Calculated properties

## AcPtI, neutral I antisite on the Pt site in a sheet, 24-atom simulation cell
GAM results
calculated maximum gap around the Fermi energy: 0.416 eV
calculated gap between the highest occupied and lowest unoccupied levels: 0.000 eV

## Sr4Ca3Au2 (C2/m)
OFR2 results
average DOS within approximately ±0.4 eV of the Fermi level: 0.960 states/eV per atom

## TaTiV3W (R3m, No. 160)
HSE06 results
cell volume per atom: 15.2 Å³ per atom

## orthorhombic Sb2S3, substitutional Ta on the Sb site (5-fold site), site fraction 1/16
DD-r2SCANH results
remark: doubtful: the moment doesn't fit the electron count, so bands are partly filled on this k-mesh
calculated maximum gap around the Fermi energy: 0.825 eV
calculated gap between the highest occupied and lowest unoccupied levels: 0.000 eV
net μ_spin per cell: 0.998 Bohr magnetons
largest on-site spin moment: 0.516 Bohr magnetons
experiment: undoped Sb2S3 (Pnma): band gap = 1.62 eV

## ZnBi2MnO6 (R3, No. 146), neutral Zn antisite on the Bi site (site 1 of 2), 30-atom simulation cell
r2SCAN+rVV10 results
net μ_spin per cell: 8 Bohr magnetons
largest on-site spin moment: 2.616 Bohr magnetons

## Ti6Al2PN (C2/m, No. 12)
BEEF-vdW results
average DOS within approximately ±0.4 eV of the Fermi level: 0.721 states/eV per atom
energy of mixing ΔE_mix (reference states: Ti3AlN and Ti3AlP, both in space group Cmcm): 17.29 meV atom⁻¹

## K3TiTa2O9 (P-3m1, No. 164), neutral O vacancy (next to 1 Ta and 1 Ti), 30-atom simulation cell
PBEsol results
average DOS within approximately ±0.4 eV of the Fermi level: 0.000 states/eV per atom

## BaBiO3 (P-1, No. 2), substitutional Sn on the Bi site (site 2 of 2), site fraction 1/6
HISS+SOC results
average DOS within approximately ±0.4 eV of the Fermi level: 0.052 states/eV per atom

## Ba3As2S8 (P-3m1, No. 164)
r²SCAN results
photon energy at which the absorption coefficient reaches 10 μm⁻¹: 3.392 eV
589 nm reflectivity: 19.13 %
optical constant n at 589 nm: 2.554
extinction coefficient κ (λ = 589 nm): 0.049
optical constant n at 193 nm: 2.365
extinction coefficient κ (λ = 193 nm): 1.725

## MgZn2O3 (Pmn21), (100) surface, 9.7 Å film
AM05 results
calculated E_gap: 1.80 eV
experiment: MgZn2O3 (alloy, P63mc): band gap = 3.99 eV (film, optical transmission)

## YIrZn (Cmcm), (100) surface, 8.3 Å film
LDA results
remark: doubtful: it includes the strain energy of another functional's geometry
E_surf: 1.93 J/m²

## Hf4TaN4 (001) surface (I4/m, No. 87), 6.8 Å slab
HSE06 results
work function Φ: 3.01 eV